formula  space group  observed  theory  result
SrYAgSe3  Cmcm, no. 63  -  LDA  volume 23.8 Å³/atom
CuGa3P2Te2  P-4m2, no. 115  -  SG4  energy of formation -0.25 eV/atom
WZ InP  -  InP (P63mc): band gap 1.42 eV (nanostructure, 300 K, photoluminescence)  B3PW91  computed smallest direct gap 1.641 eV
Ir2In3  P-3m1  -  r2SCAN  computed band gap 0.00 eV